Calculated properties

* AgZnGaSe3 (Cm): r2SCAN (remark: without LO-TO splitting) top zone-centre optical mode 267 cm^-1
* Ba2ZnWO6 (Fm-3m): r2SCAN (remark: without LO-TO splitting) top zone-centre optical mode 813 cm^-1; vs measured: highest zone-centre phonon = 822 cm⁻¹ (powder, Raman)